Simulation summary

| Compound | Space group | Theory | Computed E_gap [eV] | experiment |
|---|---|---|---|---|
| FeTi(PO4)2 | P21/m | DFT-HSE06 | 2.09 | - |
| Br₈Mn₇O₁₈Sb₁₀ | P1̄, triclinic | DFT-HSE06 | 3.07 | - |
| BaS₄ThTl₂ | P2/m, monoclinic | DFT-HSE06 | 2.16 | - |
| KCaAsO4·8H2O | Amm2 | DFT-HSE06 | 6.38 | - |
| Rb2LiVCl6 | C2/m | DFT-HSE06 | 3.10 | - |
| NbSe₃ | P2₁/m, monoclinic | DFT-HSE06 | 0.00 | - |
| BaSeS2 | C2/c | DFT-HSE06 | 1.61 | - |
| Ni₃Pt₇ | C2/m, monoclinic | DFT-HSE06 | 0.00 | - |
| AgAlPd₄ | P4/mmm, tetragonal | DFT-r2SCAN | 0.00 | - |
| Na₂O₂Pd | Immm, orthorhombic | DFT-HSE06 | 3.11 | - |
| Cs₂CuS₄V | Fddd, orthorhombic | DFT-HSE06 | 2.29 | - |
| CdMgO₄Sn | Imma, orthorhombic | DFT-HSE06 | 3.23 | - |
| CsO₆Te₂ | R3̄m, rhombohedral | GW (G0W0@r²SCAN) | 1.67 | band gap = 1.36 eV (powder, diffuse reflectance) |
| N₂Np | Fm3̄m, cubic | DFT-HSE06 | 0.00 | - |
| ZrCuGaGe | P4/nmm | DFT-r2SCAN | 0.00 | - |
| InMo₃Te₃ | P6₃/m, hexagonal | DFT-HSE06 | 0.00 | band gap = 0 eV (a metal, no gap) |